Calculated properties

Pd2NiSi6 (Immm) by SevenNet-l3i5 (machine-learned potential) → mean atomic volume 15.2 Å³ per atom
Ti4V3MoN4 (Pmm2), -1.5% biaxial strain in the (010) plane by DFT (PBEsol) → average DOS within approximately ±0.4 eV of the Fermi level 0.638 states/eV per atom, energy relative to the unstrained structure 8.518 meV per atom, half-trace of the in-plane stress tensor (compression negative) -8.106 GPa
Ga₂InN₃ (Cm, monoclinic), (100) plane strained biaxially by +1% by DFT (PBE) → harmonic mean of the directional hole effective masses 0.202 m0, energy relative to the unstrained structure 2.129 meV per atom, half-trace of the in-plane stress tensor (compression negative) 2.679 GPa
ZnCd₂Cl₆, isolated sheet, biaxial in-plane strain ε = +3.6% by PBE+D3 → electron affinity (EA) 4.22 eV
SiGe (P1), at 2.5 GPa by SevenNet-0 (machine-learned potential) (remark: doubtful) → mean atomic volume 19.8 Å³ per atom
In2Al2PAs3 (Pmm2) by DFT (PBEsol) → transverse wave speed cT in a polycrystalline solid 2.723 km/s, elastic Debye temperature θD 310.4 K
Al₃NPAs (P3m1, trigonal), +1.5% strain along the [0001] axis, no transverse cell relaxation by HSE03 → theoretical bandgap energy 0.00 eV
kesterite copper zinc tin sulphide by TASK → theoretical lowest direct band-gap energy E_dir 0.874 eV
IrCu5Al6 (Pmmm) by DFT (PBEsol) → formation energy from the elements -0.33 eV per atom
α-LiAlO2 (R-3m), +1.5% biaxial strain in the (0001) plane, other dimensions held by PBE+D4 → CBM effective mass 0.50 m0
Tl₃AsS₃ (R3m, rhombohedral) by DFT-LDA → theoretical lowest direct band-gap energy E_dir 0.654 eV
cubic strontium zirconium trioxide (Pm3̄m, cubic) by r2SCAN meta-GGA → CBM effective mass 0.52 m0
copper(II) sulphide (CuS) (P4₂/mmc, tetragonal), under uniaxial strain of +1.6% in the [100] direction by MACE-MPA-0 (machine-learned potential) → mean atomic volume 18.2 Å³ per atom; vs experiment: unstrained CuS (P63/mmc): volume = 16.82 Å³/atom (55 K, diffraction)
MoC₂ (P6₃/mmc, hexagonal) by DFT (PBEsol) → formation energy from the elements 0.90 eV per atom
ordered PdGe₀.₅Si₀.₅ (Pmc2₁, orthorhombic) by DFT (PBEsol) → longest Pd–X distance (X = first-shell neighbor) 2.922 Å
indium tribromide (InBr₃) (P6₃/m, hexagonal), in the unit cell of LaBr₃ by r2SCAN meta-GGA → theoretical bandgap energy 0.00 eV
CdMgZn2Se4 (P-42m), +1.6% biaxial strain in the (110) plane by DFT (PBE) → CBM effective mass 0.11 m0
HgCoPb₂O₄ (P4/mmm, tetragonal) by DFT (PBEsol) → ρ 9.466 g cm⁻³, mean NN distance 2.174 Å, lattice constant a 3.702 Å, c-axis length 9.444 Å, mean bond length between the Co site and its 4 nearest neighbours 1.851 Å
TiZr₂HfO₈ (Cmm2, orthorhombic), (001) plane strained biaxially by +0.8% by PET-MAD-S 1.6+D3(BJ) (machine-learned potential) → energy relative to the unstrained structure 1.723 meV per atom, half-trace of the in-plane stress tensor (compression negative) 2.823 GPa
HgMgSeTe (R3m, rhombohedral) by DFT (PBE) (remark: doubtful: the gap is so narrow that the bands may be inverted) → harmonic mean of the directional hole effective masses 0.077 m0
TiZrBa₂O₆ (P4/mmm, tetragonal), relaxed from a Pmm2 structure by r2SCAN meta-GGA → theoretical bandgap energy 2.60 eV; vs experiment: TiZrBa2O6 (alloy, Pm-3m): band gap = 3.3 eV (diffuse reflectance)
L21 InCo₂Fe, 3 GPa by DFT (PBE) (remark: doubtful) → average DOS within approximately ±0.2 eV of the Fermi level 0.363 states/eV per atom, spin polarization near the Fermi level 15.49 %
Pb4SeSTe2 (P4/mmm) by r2SCAN meta-GGA → formation energy from the elements -0.53 eV per atom
Zr₃CeO₈ (Amm2, orthorhombic) by rev-vdW-DF2 → theoretical lowest direct band-gap energy E_dir 2.111 eV